PET-MAD-S 1.6 (machine-learned potential) run on orthorhombic perovskite lanthanum indate, -1.5% uniaxial strain along [100] finished: volume = 14 Å³/atom; vs expt.: unstrained LaInO3 (Pnma): volume 13.97 Å³/atom (295 K, diffraction)
PET-MAD-S 1.6 (machine-learned potential) run on IrMgRuTi (No. 216), +1% biaxial strain in the (111) plane finished: lowest optical phonon at the zone centre (negative if imaginary) = 166.7 cm⁻¹
HISS+SOC run on GePdTe (No. 216) finished: calculated band gap = 0.0 eV
TM run on Ba2ScHfO6 (Fm-3m) finished: volume = 15 Å³/atom
DFT-LDA run on Ba2GaTe4 (No. 11) (remark: doubtful: it includes the strain energy of another functional's geometry) finished: formation energy = -1.1 eV/atom
r²SCAN run on ordered Mg0.5Cd0.5O (No. 59) finished: hole mass (harmonic mean over directions) = 1.286 m_e
r2SCAN+rVV10 run on MoNb2Zn (No. 123) finished: volume = 16 Å³/atom
PBEsol+U run on La2MgO6V (No. 148) finished: largest spin moment on one atom = 0.952 μB
PBEsol+D3(BJ) run on BaMg2P2 (No. 164) finished: calculated band gap = 1.0 eV
HSE run on Ba2ScZrO6 (Fm-3m) finished: density of states within about 0.2 eV of the Fermi level = 0.502 states/eV per atom
r²SCAN run on SrAlZn2Ga (Imm2) finished: density of states within about 0.2 eV of the Fermi level = 0.313 states/eV per atom, Drude plasma energy (mean over directions) = 5.653 eV, resistivity times mean free path, ρλ (mean over directions) = 14.07 10⁻¹⁶ Ω m²
r²SCAN run on Hg3SeTe3Zn (No. 6) finished: formation energy = -0.3 eV/atom